DFT (r2SCAN) gives ordered Hf₀.₅Zr₁.₅Au [No. 99] a lightness (L*) of 79, an a* value of 3, a colour coordinate b* of -2 and a C* of 3.
r2SCAN+rVV10 gives Rb₂Na₁₂Te₇ [No. 174] a calculated spin-orbit-corrected direct band-gap energy of 2.27 eV.
r2SCAN+rVV10 gives Rb₃LiPa₂Te₆ [No. 12] a largest magnetic moment from the spin density integrated over an atomic sphere of 1.07 μB.
r2SCAN+rVV10 predicts that TmHI₂ [No. 160] has a NN Tm–H separation of 2.26 angstrom and a NN Tm–I separation of 3.08 angstrom.
r2SCAN+rVV10 gives CaIn₄SnSe₈ [No. 160] an occupation n_4p per Se atom of 4.6 and a centre of gravity of the occupied Se 4p states with respect to the Fermi energy of -3.18 eV.
DFT (r2SCAN) predicts that Ba2BiGaO6 [Fm-3m] has a heat of formation of -2.16 eV atom⁻¹.
DFT (r2SCAN) gives Ti4NiC2 [Cmcm] an occupation n_3d per Ti atom of 2.8, a centre of gravity of the occupied Ti 3d states with respect to the Fermi energy of -2.21 eV, an occupation n_3d per Ni atom of 8.8, a centre of gravity of the occupied Ni 3d states with respect to the Fermi energy of -2.53 eV, an occupation n_2p per C atom of 3.4 and a centre of gravity of the occupied C 2p states with respect to the Fermi energy of -3.24 eV.
r2SCAN shifted to the HSE06 gap gives Ag₂GeS₃ [No. 14] a calculated absorption onset energy minus bandgap of 0.26 eV, a threshold energy for direct absorption of 10 per micrometer of 3.28 eV, a direct contribution to the absorption coefficient at 589 nm of 0.00 per μm and a theoretical maximum power conversion efficiency of a 0.5 μm thick solar cell from direct absorption of 14.1 %.
In the lab, MoAl3 (Cm) shows a volume of 15.11 Å³/atom (diffraction). DFT (r2SCAN) gives MoAl₃ [No. 71] a V/N of 15.0 Å^3/atom.
DFT (r2SCAN) gives Rb₂IrNb₃O₁₂ [No. 166] a main component V_zz of the EFG tensor at Rb of 0.37 ×10²¹ V/m², a quadrupole asymmetry parameter for rubidium of 0.00, a magnitude of the Rb quadrupole coupling constant of 1.19 MHz, a highest nuclear quadrupole resonance frequency of rubidium of 0.596 MHz, a main component V_zz of the EFG tensor at Nb of 9.15 ×10²¹ V/m² and a quadrupole asymmetry parameter for niobium of 0.10.
r2SCAN+rVV10 predicts that La₄Ir₂Ag [No. 166] has a shear modulus of 15.2 GPa, a Young modulus of 39.8 GPa, a Poisson coefficient of 0.31, a density of 8.09 g/cm³, a hydrostatic bulk modulus of 30.6 GPa and a universal elastic anisotropy index of 1.8.
r2SCAN+rVV10 predicts that IO2 [P21/c] has a first-order pressure coefficient of the electronic gap of -31.2 meV/GPa, a calculated volume deformation potential of the band gap a_V of 0.95 eV, a calculated direct band gap deformation potential ∂E_g,dir/∂ln V of 0.69 eV and a hydrostatic bulk modulus of 30.6 GPa.
r2SCAN+rVV10 gives Ce₄AsTe₃ [No. 139] a heat of formation of -1.69 eV atom⁻¹.
r2SCAN+rVV10 gives CaRhBi₃ [No. 38] an imaginary dielectric function ε_2 (interband only) at 3 eV of 13 and an imaginary dielectric function ε_2 (interband only) at 5 eV of 6.3.
r2SCAN with spin–orbit coupling predicts that K₂Li₂SnTe₄ [No. 42] has a valence-band spin splitting of 32 meV, a magnitude of the conduction-band spin splitting of 0.00 meV and a SOC-induced spin-splitting parameter α (conduction band) of 0.14 eV Å.
r2SCAN+rVV10 gives Cu₂TaSe₄ [No. 111] a N_3d(E_F) of Cu in states/(eV·Cu atom) of 0.52, a N_5d(E_F) of Ta in states/(eV·Ta atom) of 0.13 and a N_4p(E_F) of Se in states/(eV·Se atom) of 0.73.
DFT (r2SCAN) predicts that BaMoTeO₅F₂ [No. 14] has an elastic constant C11 of 49.0 GPa, an elastic constant C12 of 26.5 GPa, an elastic constant C13 of 26.4 GPa, an elastic constant C22 of 49.5 GPa, an elastic constant C23 of 36.1 GPa and an elastic constant C33 of 116 GPa.
r2SCAN shifted to the HSE06 gap predicts that Ac₂GeF₈ [No. 5] has a threshold energy for direct absorption of 1 per micrometer of 6.23 eV, a calculated absorption onset energy minus bandgap of 0.39 eV, a threshold energy for direct absorption of 10 per micrometer of 6.23 eV, a direct contribution to the absorption coefficient at 589 nm of 0.00 per μm and a theoretical maximum power conversion efficiency of a 0.5 μm thick solar cell from direct absorption of 0.0 %.
r2SCAN shifted to the HSE06 gap predicts that SrZnV₂O₇ [No. 14] has a threshold energy for direct absorption of 1 per micrometer of 4.49 eV, a calculated absorption onset energy minus bandgap of 0.07 eV, a threshold energy for direct absorption of 10 per micrometer of 4.69 eV, a direct contribution to the absorption coefficient at 589 nm of 0.00 per μm and a theoretical maximum power conversion efficiency of a 0.5 μm thick solar cell from direct absorption of 0.0 %.
DFT (r2SCAN) predicts that Ni₆GaSi [No. 123] has a heat of formation of -0.36 eV atom⁻¹.
DFT (r2SCAN) gives Sc₆PtZn₅ [No. 65] a heat of formation of -0.58 eV atom⁻¹.
r2SCAN shifted to the HSE06 gap predicts that ordered Mg₀.₇₅Zn₀.₂₅O [No. 8] has a threshold energy for direct absorption of 1 per micrometer of 4.35 eV, a calculated absorption onset energy minus bandgap of 0.03 eV, a threshold energy for direct absorption of 10 per micrometer of 5.24 eV, a direct contribution to the absorption coefficient at 589 nm of 0.00 per μm and a theoretical maximum power conversion efficiency of a 0.5 μm thick solar cell from direct absorption of 0.0 %.
r2SCAN+U predicts that CsGaUI₆ [No. 163] has a NN U–I separation of 3.03 angstrom, a NN Ga–I separation of 3.24 angstrom and a NN Cs–I separation of 3.87 angstrom.
r2SCAN with spin–orbit coupling gives CaNiPt₂ [No. 166] a Pt orbital moment for magnetization along the c axis of 0.004 μB and a platinum orbital moment m_orb for S ∥ a of 0.011 μB.
r2SCAN+rVV10 predicts that C₁₅H₁₂F₂N₄O [No. 2] has an occupation n_2p per C atom of 2.7, a VBM-referenced center of mass of the occupied C 2p partial DOS of -5.19 eV, an occupation n_1s per H atom of 0.7, a VBM-referenced center of mass of the occupied H 1s partial DOS of -6.46 eV, an occupation n_2p per O atom of 4.7 and a VBM-referenced center of mass of the occupied O 2p partial DOS of -3.50 eV.
r2SCAN+rVV10 gives C₆H₁₂MnN₈O₄ [No. 2] an elastic constant C44 of 13.6 GPa, an elastic constant C55 of 6.7 GPa, an elastic constant C66 of 9.2 GPa, an elastic constant C14 of 3.1 GPa, an elastic constant C15 of -0.9 GPa and an elastic constant C16 of 3.9 GPa.
r2SCAN+rVV10 predicts that C₇H₃OClF₂ [No. 2] has an electron effective mass at 5° from the normal to the ab plane of 3.0 m_0, an electron effective mass at 17° from the normal to the ac plane of 15 m_0 and an electron effective mass at 4° from the a axis of 26 m_0.
DFT (r2SCAN) predicts that K₄Tl₃ScO₈ [No. 166] has a m*_DOS (electrons) of 0.35 m_0, a N_c at 300 K of 5.2e+18 cm⁻³, an energy separation between the two lowest conduction bands of 1.92 eV, an effective mass (holes) of 2.0 m_0, a m_dh* of 2.0 m_0 and a N_v at 300 K of 7.4e+19 cm⁻³.
DFT (r2SCAN) gives Fe₅Ni₄ [No. 139] a plasma frequency ω_p of 6.39 eV, a Fermi-surface rms average of v_F of 4.86 ×10⁵ m/s, a ρ·λ of 8.49 ×10⁻¹⁶ Ω m², a minimum plasma frequency of 6.31 eV, a Drude plasma energy (maximum over directions) of 6.54 eV and a ρλ along the most favorable axis of 5.90 ×10⁻¹⁶ Ω m².
DFT (r2SCAN) gives KAgF₅ [No. 12] a DOS at the Fermi level of 0.074 per eV per atom.
DFT (r2SCAN) gives TiCoNiGe [No. 119] a bulk modulus of 186 GPa.
DFT (r2SCAN) predicts that LaMnSe3 [Pnma] has a site-resolved magnetic moment (La) of 0.03 μB and a site-resolved magnetic moment (Mn) of 3.98 μB.